Calculated properties

According to Stillinger-Weber (force field), Cd1 Hg3 S2 Se1 Te1 (space group #44) (Imm2 chemical order, 100% hetero-pairs) has a volume of 27.8 Å³ per atom.
At the DFT-PBEsol level, Co3 Ga2 Ir1 Mn2 (space group #115) shows a volume of 12.0 Å³ per atom.
At the DFT-HSE06 level, Ca3SiO (space group Imma) (+1% uniaxial strain along [010]) shows a volume of 21.0 Å³ per atom. In the lab, unstrained Ca3SiO (Pnma) shows a volume of 20.98 Å³/atom (diffraction).
At the DFT-HSE06 level, Cd4 Hg2 Se1 Te5 (space group #8) (at p = 1 GPa) shows a volume of 33.5 Å³ per atom.
According to PET-MAD-S 1.6 (machine-learned potential), C14 TiCr2 (space group P63/mmc) has a volume of 13.3 Å³ per atom. As measured, TiCr2 (P63/mmc) has a volume of 14.05 Å³/atom (diffraction).
According to DFT (LDA), Ti2MnFePt2Al2 (space group P-4m2) has a volume of 13.1 Å³ per atom.
At the r2SCAN+rVV10 level, C10 Cd1 Mn2 O10 (space group #2) shows a volume of 14.4 Å³ per atom.
According to r2SCAN+D3(BJ), elemental phosphorus (space group #136) (remark: doubtful) has a volume of 18.3 Å³ per atom. In experiments on P (Cmce), the volume is 19.03 Å³/atom (293 K, diffraction).
At the PET-OMAD-S (machine-learned potential) level, TiPt2Al5 (space group I4/mmm) shows a volume of 15.0 Å³ per atom.
According to MACE-MPA-0 (machine-learned potential), Mg6SnO8 (space group Fm-3m) (+0.75% biaxial strain in the (001) plane) has a volume of 11.0 Å³ per atom.
At the rev-vdW-DF2 level, F6 N1 O2 P1 (space group #12) (+2% equibiaxial strain in (001)) shows a volume of 12.1 Å³ per atom.
According to DFT-PBEsol, MnCu5P (space group P4/mmm) has a volume of 12.7 Å³ per atom.
At the BLYP level, C1 Ge1 Si2 (space group #12) (remark: doubtful: a label or description may not fit the structure that was computed) shows a volume of 18.4 Å³ per atom.
At the DFT-r2SCAN level, As4 Cd1 Ge2 Zn1 (space group #82) (-0.8% [001] uniaxial strain) shows a volume of 23.9 Å³ per atom.
At the DFT-PBEsol level, Sc2TlInSe4 (space group P2/m) shows a volume of 24.7 Å³ per atom.
At the DFT-r2SCAN level, gallium orthovanadate (space group #13) shows a volume of 9.7 Å³ per atom.